First-principles data

Calculations on VSe2 (P-3m1) with LDA (remark: not the ground state) yield a DOS near EF (about ±0.4 eV) of 0.677 states/eV per atom, a maximum atom-resolved spin moment of 0.000 μB and a DOS spin polarization near EF of 0.61 %.
Calculations on Y2Ir2MgAl (Pmma) (superlattice with a 1 + 1 repeat) with PBEsol yield a DOS near EF (about ±0.4 eV) of 0.620 states/eV per atom.
Calculations on CoPd (P-3m1) (superlattice with a 2 + 2 repeat) with PBEsol yield a DOS near EF (about ±0.4 eV) of 0.938 states/eV per atom, a DOS spin polarization near EF of -52.97 %, a maximum atom-resolved spin moment of 1.821 μB, a directionally averaged bare plasma frequency of 6.166 eV, an in-plane Drude plasma frequency of 6.645 eV and an ωp ∥ c of 5.074 eV. Experimentally, CoPd (alloy, Fm-3m) has an ordered moment of 2 μB (for Co, neutron diffuse scattering).
Calculations on Ti2Ga (P63/mmc) with PBEsol yield a DOS near EF (about ±0.4 eV) of 1.056 states/eV per atom.
With LAK, we obtain for CoPtCu (Imm2) (remark: doubtful: the average over energy may be far from the value at the Fermi level itself, and can even change the other way) a DOS near EF (about ±0.4 eV) of 0.604 states/eV per atom.
With r2SCAN, we obtain for ordered Cd0.5Hg0.5As2 (F222) (superlattice with a 1 + 1 repeat) a DOS near EF (about ±0.4 eV) of 0.084 states/eV per atom.
Calculations on ordered Ta0.5Nb0.5As0.5P0.5 (Pmm2) (superlattice with a 1 + 1 repeat) with PBE yield a DOS near EF (about ±0.4 eV) of 0.246 states/eV per atom.
With revPBE, we obtain for HfWN2 (P-6m2) a DOS near EF (about ±0.4 eV) of 0.190 states/eV per atom.
Calculations on Co4NiPtCu2 (P2/m) (superlattice with a 1 + 1 repeat) with PBE yield a DOS near EF (about ±0.4 eV) of 1.169 states/eV per atom, a DOS spin polarization near EF of -66.61 % and a maximum atom-resolved spin moment of 1.761 μB.
With r2SCAN, we obtain for Ga2PSb (R3m) a DOS near EF (about ±0.4 eV) of 0.043 states/eV per atom.
With r2SCAN, we obtain for CoIrNi2Cu4 (Pm) (superlattice with a 1 + 1 repeat) a DOS near EF (about ±0.4 eV) of 0.782 states/eV per atom, a DOS spin polarization near EF of -44.89 % and a maximum atom-resolved spin moment of 1.935 μB.
Calculations on Sn (P6/mmm) with r2SCAN yield a DOS near EF (about ±0.4 eV) of 0.466 states/eV per atom.